DFT results

When TlYP2S6 (P2_1, monoclinic) is calculated with r²SCAN, the theoretical min. direct gap (incl. SOC) is 2.61 eV.

When monoclinic HfO2 (P2_1/c, monoclinic) is calculated with GW (G₀W₀@r²SCAN), the theoretical direct gap Eg^dir is 6.27 eV, the quasiparticle renormalization factor Z at the VBM is 0.78, the quasiparticle renormalization factor Z at the CBM is 0.83, the theoretical fundamental gap including spin–orbit effects is 6.19 eV and the theoretical min. direct gap (incl. SOC) is 6.26 eV. In experiments on it, the smallest direct gap is 5.61 eV (monoclinic, powder, 300 K, diffuse reflectance) and the band gap is 5.8 eV (monoclinic).